Calculated properties

Formula & Space group & System & experiment & Method & Remark & Result \\
\hline
Sn$_{2}$Sc$_{2}$Te$_{5}$ & Cm, #8 & - & - & PET-MAD-S 1.6 (machine-learned potential) & - & formation energy -0.9 eV/atom \\
BaFe2Al9 & P6/mmm & - & - & LAK & - & density of states N(E) averaged over approximately E$_{F}$ ± 0.4 eV 0.569 states/eV per atom \\
TaWSi4 & Cmmm & (010) surface, 12.0 Å film & - & DFT (PBE) & - & electron work function 4.4 eV \\
zinc-blende Si$_{0.5}$Ge$_{0.5}$(1 1 0) surface & - & slab thickness 3.9 Å, H-passivated & - & PBE0@PBE & - & calculated smallest direct gap 3.537 eV \\
CdMnS$_{2}$ & R3m, #160 & - & - & DFT (PBEsol) & not the ground state & highest spin moment of any atom 4.215 μ_B \\
AgAlCl4 & C2/m & - & - & PET-OMat-S+D3(BJ) (machine-learned potential) & - & bulk modulus B$_{0}$ 21 GPa \\
ZnInGaTe$_{4}$ & I$\bar{4}$, #82 & - & - & DFT (LDA) & - & orientationally averaged effective hole mass (harmonic average) 0.169 m₀ \\
GeSb2Te4 & - & neutral Sb-on-Ge antisite in a sheet, 28-atom cell, from the pure elements & - & BLYP & doubtful: it includes the strain energy of another functional's geometry & energy of formation 0.6 eV \\
Na3AgGe2S6 & P1 & - & - & DFT (PBE) & - & formation energy -0.7 eV/atom \\
MnCo$_{2}$Si & - & (110) film, ≈8 Å thick, Co → Rh substitution at the outermost Co sites & - & DFT (r2SCAN) & - & net spin moment 1.2 μB per atom \\
4Ha-NbSe$_{2}$ & - & neutral vacancy on the selenium sublattice (V$_{Se}$) (site 3 of 4), 36 atoms/cell & - & DFT (LDA) & doubtful & density of states N(E) averaged over approximately E$_{F}$ ± 0.4 eV 0.688 states/eV per atom \\
TiBrCl & P4/nmm & (100) surface, 9.2 Å film & - & DFT (PBE) & - & net spin moment 0.7 μB per atom \\
GeSSe & Cc, #9 & antimony dopant on a selenium site (Sb$_{Se}$), Sb doping level: 12.5% & - & DFT (PBEsol) & - & calculated occupied-unoccupied gap 0.032 eV \\
L12 ScPd$_{3}$(1 1 1) surface & - & 9.1 Å thick & - & DFT (PBE) & - & calculated energy gap 0.0 eV \\
tetragonal WSi$_{2}$ & I4/mmm, #139 & zirconium dopant on a tungsten site (Zr$_{W}$), substitution level 1/9 & - & DFT (PBE) & - & cell parameter a 3.247 Å; lattice constant c 7.950 Å; avg. dopant–NN distance (10 neighbors) 2.689 Å; relative change in volume per atom 2.118 % \\
TiAsCl & - & neutral vacancy on the chlorine sublattice (V$_{Cl}$) in a sheet, 36 atoms/cell & - & DFT (PBEsol) & doubtful: the moment doesn't fit the electron count, so bands are partly filled on this k-mesh & net spin magnetic moment per cell 0.504 μ_B; highest spin moment of any atom 0.045 μ_B \\
L12 Pd$_{3}$Sn & Pm$\bar{3}$m, #221 & - & - & PET-MAD-S 1.6 (machine-learned potential) & - & formation energy -0.5 eV/atom \\
ordered Ta$_{3}$Sn$_{0.5}$Si$_{0.5}$ & Pm$\bar{3}$, #200 & - & - & DFT (LDA) & - & density of states N(E) averaged over approximately E$_{F}$ ± 0.4 eV 0.999 states/eV per atom \\
Gd$_{2}$O$_{3}$(0001) surface & R$\bar{3}$c, #167 & 5.0 Å thick & - & DFT (PBEsol) & - & mean nearest-neighbour distance 2.130 Å; extent of the slab's atomic coordinates along the surface normal 3.816 Å; shortest interatomic contact 2.088 Å \\
L12 Fe$_{3}$Ge(1 1 1) surface & - & 6.2 Å thick & - & DFT (PBE) & - & calculated energy gap 0.0 eV \\
ordered Ge$_{0.5}$Si$_{0.5}$C(11$\bar{2}$0) surface & R3m, #160 & 6.4 Å thick & - & DFT (PBE) & - & electron work function 4.7 eV \\
Cd$_{2}$PCl & P3m1, #156 & sheet, 1-layer slab & - & r2SCAN+D3(BJ) & doubtful: it includes the strain energy of another functional's geometry & formation energy -0.4 eV/atom \\
ZrPtGe2 & Pmn21 & - & - & MS2 & - & density of states N(E) averaged over approximately E$_{F}$ ± 0.2 eV 0.400 states/eV per atom \\
Al$_{2}$Si$_{2}$O$_{7}$ & - & (001) film, film thickness ~9 Å, plane indexed on the ordered lattice, In replacing the outermost Al atoms & - & PW91 & - & IP 5.0 eV \\
zinc-blende SiC & - & - & shear modulus 168 GPa (β, single crystal, unrelaxed, resolved on {111}<110> slip system, from measured elastic constants), Young's modulus 460 GPa (β, single crystal, nanoindentation), C11 390 GPa (cubic), C12 142 GPa (cubic), C44 256 GPa (β, single crystal, 298 K), Poisson's ratio 0.19 (β) & GFN1-xTB (tight binding) & - & modulus of rigidity (Hill average) 137.3 GPa; VRH Young's modulus 336.7 GPa; elastic constant C$_{11}$ 330.1 GPa; elastic constant C$_{12}$ 141.9 GPa; elastic constant C$_{44}$ 176.9 GPa; Poisson's ratio (Hill) 0.226 \\
K2Sn2O3 & I213 & - & - & DFT (PBEsol) & - & cell parameter a 8.317 Å \\
chalcopyrite MgSnP$_{2}$(1 1 0) surface & - & 4.2 Å thick & - & HSE06@PBE & - & EA 3.9 eV \\
monoclinic InSe & - & sheet, 1-layer slab & InSe (layered, R3m): electron affinity 4.45 eV (few layers) & r2SCAN+D3(BJ) & - & EA 3.6 eV \\
ordered Sc$_{0.75}$Al$_{0.25}$N & P$\bar{4}$3m, #215 & neutral vacancy on the nitrogen sublattice (V$_{N}$), 32 atoms/cell & - & hybrid DFT (HSE06) & doubtful: a missing or small moment may come from starting with too little spin, or none & calculated largest gap near E$_{F}$ 1.481 eV; calculated occupied-unoccupied gap 0.000 eV; net spin magnetic moment per cell 0.000 μ_B; highest spin moment of any atom 0.000 μ_B \\
Fe$_{2}$Si(10$\bar{1}$0) surface & P$\bar{3}$m1, #164 & 13.6 Å thick & - & DFT (PBE) & - & density of states N(E) averaged over approximately E$_{F}$ ± 0.2 eV 0.664 states/eV per atom; spin polarization near E$_{F}$ 8.98 %; highest spin moment of any atom 2.541 μ_B \\
Ru$_{2}$Fe$_{4}$CoNi$_{5}$ & I4mm, #107 & - & - & PET-OMat-S (machine-learned potential) & - & formation energy 0.0 eV/atom \\
GaAl$_{2}$P$_{3}$(11$\bar{2}$0) surface & P3m1, #156 & 7.7 Å thick & - & DFT (PBEsol) & - & IP 5.6 eV \\